Computed values

Compound  Symmetry  System  Functional  Remark  Result  measured
SnGe3O4  P1  +2.25% biaxial strain in the (001) plane  rVV10  without LO-TO splitting  top optical phonon 528 cm⁻¹  -
Al2Si  P-3m1  -  BEEF-vdW  without LO-TO splitting  top optical phonon 315 cm⁻¹  -
Ga5Sb3Te3  Pmm2  -  AM05  doubtful: the gap is so narrow that the bands may be crossed or inverted  calculated band gap 0.02 eV  -
Mg3Sc2Au2Zn  P-4m2  -  optB86b-vdW  doubtful: it includes the strain energy of another functional's geometry  energy of formation -0.50 eV per atom  -
Be3CdSe7Zn3  R3m  -  PET-OMAD-S (machine-learned potential)  -  lowest optical phonon at the zone centre (negative if imaginary) 22.07 cm⁻¹; mean lattice thermal conductivity at 300 K 8.088 W/(m K); lattice thermal conductivity across the c axis at 300 K 9.566 W/(m K); lattice thermal conductivity along the c axis at 300 K 5.131 W/(m K); mean lattice thermal conductivity at 300 K with a single isotope of each element 8.615 W/(m K)  -
CGeY3  Pm-3m  -  r2SCAN meta-GGA  -  density of states within about 0.4 eV of the Fermi level 0.408 states/eV per atom; highest zone-centre vibration of the computed cell 518.5 cm⁻¹  -
Na3O4P  I-42m  -  AFQMC  -  cohesive energy 4.591 eV/atom  Na3O4P (P-421c): cohesive energy 3550.7 kJ/mol (298 K)
CaO6RuSr2  I4/m  -  HSE06 hybrid DFT  without LO-TO splitting  top optical phonon 780 cm⁻¹  -
B2Ga2In3N7  R3m  -  DFT (PBEsol)  -  lowest optical phonon at the zone centre (negative if imaginary) -107.1 cm⁻¹  -
Zn3S2Se  P3m1  -  PBE0@PBE  -  calculated smallest direct gap 3.421 eV  -
3R-S2Ta  -  -3% [0001] uniaxial strain  optB88-vdW  without LO-TO splitting  top optical phonon 404 cm⁻¹  unstrained S2Ta (2H, P63/mmc): highest zone-centre phonon 404 cm⁻¹ (single crystal, 300 K, Raman spectroscopy)
GeRh3Sc2  R-3m  -  MACE-MPA-0 (machine-learned potential)  -  lowest optical phonon at the zone centre (negative if imaginary) 45.78 cm⁻¹  -